Calculated properties

DFT-LDA predicts that trigonal Br₃Cl₃HfZr [P31m] (remark: doubtful: the average over energy may be far from the value at the Fermi level itself, and can even change the other way) has a DOS near EF (about ±0.2 eV) of 0.376 states/eV per atom. Experiment gives FeTe (P4/nmm) an ordered moment of 2 μB (for Fe, approximate value, slight excess Fe, neutron diffraction). DFT (r2SCAN) predicts that hexagonal iron(II) telluride has a DOS near EF (about ±0.2 eV) of 0.824 states/eV per atom, an average Fermi velocity of 3.402 10⁵ m/s, an electron spin polarization in an energy window around EF of -36.94 % and a maximum site-projected spin moment of 2.217 μ_B. DFT-LDA predicts that trigonal Ga₄SSe₂Te [P3m1] (-3% biaxial strain in the (0001) plane) has an E_strained − E_unstrained of 16.43 meV atom⁻¹ and an average in-plane stress (σxx + σyy)/2 (tensile > 0) of -3.800 GPa. PET-OMAD-S (machine-learned potential) gives orthorhombic TiSi (titanium monosilicide) [Cmmm] (-3% biaxial strain in the (001) plane) a volume per atom of 14 Å³ per atom. PET-OMAD-S (machine-learned potential) predicts that tetragonal F₂HIn [P4/mmm] (+3% biaxial strain in the (001) plane, other dimensions held) has an E_strained − E_unstrained of 21.25 meV atom⁻¹ and an average in-plane stress (σxx + σyy)/2 (tensile > 0) of 6.377 GPa. Experimentally, N3Na3W (Cc) has a volume of 15.37 Å³/atom (293 K, diffraction). DFT (PBE) predicts that monoclinic N₃Na₃W [Cc] has a volume per atom of 16 Å³ per atom. Measurements on unstrained GaS (P63/mmc) find a refractive index of 2.715 (at 633 nm). Measurements on unstrained GaS (hexagonal, P63/mmc) find an electronic permittivity of 6.7 (in the basal plane). PBE+D3(BJ) gives β-GaS [P63/mmc] (+1.5% uniaxial strain along [1-100]) a lowest optical-branch frequency at the BZ center (negative for an imaginary mode) of 20.94 cm⁻¹, an average electronic part of the relative permittivity of 6.503 and a zero-frequency electronic refractive index (directional average) of 2.550. Experiment gives HoN (Fm-3m) a = 4.874 Å (NaCl type) and a density of 10.26 g/cm³ (cubic, theoretical). DFT (PBEsol) predicts that cubic HoN (holmium nitride) [Fm3̄m] has a lattice parameter a of 4.780 angstrom, a calculated density of 10.88 g/cm³ and a mean distance to the closest neighbouring atom of 2.390 angstrom. RPBE gives In5GaPAs5 [P3m1] (+1.5% biaxial strain in the (0001) plane) (remark: doubtful: the gap is so narrow that the bands may be crossed or inverted) a computed minimum direct band gap of 0.075 eV. Experiment gives WB2 (P6/mmm) a volume of 8.03 Å³/atom (diffraction). SevenNet-0 (machine-learned potential) gives rhombohedral WB₂ (tungsten diboride) [R3̄m] a volume per atom of 9 Å³ per atom. DFT (PBEsol) predicts that O3-sodium cobalt oxide [R3̄m] (+3% uniaxial strain along [1-100], other dimensions held) has a mean distance to the closest neighbouring atom of 2.031 angstrom, a shortest Co–neighbor distance in the first coordination shell of 1.932 angstrom and a longest Co–neighbour distance in the first coordination sphere of 1.960 angstrom. PET-MAD-S 1.6 (machine-learned potential) gives trigonal N₄Nb₂TaZr [P3m1] a volume per atom of 11 Å³ per atom. Experiment gives Fe0.3333Co0.3333Ni0.3333 (alloy, Fm-3m) a saturation moment per atom of 1.7 μB (5 K, SQUID magnetometry). DFT (PBE) gives FeCoNi [P3m1] a net magnetization of 1.6 μB/atom. r2SCAN+rVV10 predicts that monoclinic LaTaO₄ (lanthanum tantalate) [P2/c] has a directional harmonic mean hole mass ⟨1/mh*⟩⁻¹ of 1.885 mₑ. When unstrained TiO2 (Pbca) is measured, the volume is 10.72 Å³/atom (diffraction). PET-OMAD-S+D3(BJ) (machine-learned potential) gives brookite titanium dioxide [Pbca] (+3% uniaxial strain along [010]) a volume per atom of 11 Å³ per atom. DFT-LDA gives monoclinic Ge₁₁Sn₅ [Pm] a computed energy band gap of 0.0 eV. DFT (PBE) gives rhombohedral HfMnO₃ [R3c] (+1.5% biaxial strain in the (0001) plane) a lattice parameter a of 5.464 angstrom, a c of 14.25 angstrom, a calculated density of 7.607 g/cm³, a mean distance to the closest neighbouring atom of 2.077 angstrom, a shortest Hf–neighbor distance in the first coordination shell of 2.066 angstrom and a longest Hf–neighbour distance in the first coordination sphere of 2.154 angstrom. DFT (PBEsol) predicts that cubic FePV [F4̄3m] has a G_VRH of 117.5 GPa, a VRH Young's modulus of 301.7 GPa, a C11 of 372.4 GPa, a C12 of 162.1 GPa and a C44 of 126.6 GPa. As measured, MoS4W (alloy, P63/mmc) at ambient pressure has a band gap of 1.4 eV (photoluminescence at ambient conditions). PBE+D3(BJ) predicts that hexagonal MoS₄W [P6̄m2] (at 1 GPa) has a computed energy band gap of 0.7 eV. DFT (r2SCAN) gives tetragonal Ca₂O₆RuTi [I4/m] a DOS(EF) of 0.247 states/eV per atom, an electron spin polarization in an energy window around EF of -100 % and a maximum site-projected spin moment of 1.118 μ_B. When unstrained GaN (hexagonal, P63mc) is measured, the band gap is 3.36 eV (300 K). HSE03 predicts that GaN [Fm-3m] (on the lattice of AlN) has a computed energy band gap of 2.7 eV. SCAN predicts that trigonal CrN₂W [P3m1] (remark: doubtful: it includes the strain energy of another functional's geometry) has a ΔEf of -0.4 eV/atom. DFT (PBEsol) gives rhombohedral ZnSiN₂ (zinc silicon nitride) [R3̄m] (+3.6% shear strain between [0001] and [11-20]) a directional harmonic mean hole mass ⟨1/mh*⟩⁻¹ of 0.654 mₑ, an E_strained − E_unstrained of 2.242 meV atom⁻¹ and a shearing stress of 2.303 GPa. DFT (PBEsol) gives orthorhombic Co₂Si₂TaTi [Pmn2₁] (+1.5% uniaxial strain along [001]) a DOS near EF (about ±0.4 eV) of 0.652 states/eV per atom, an E_strained − E_unstrained of 2.483 meV atom⁻¹ and a σ_uniaxial (tensile > 0) of 4.121 GPa.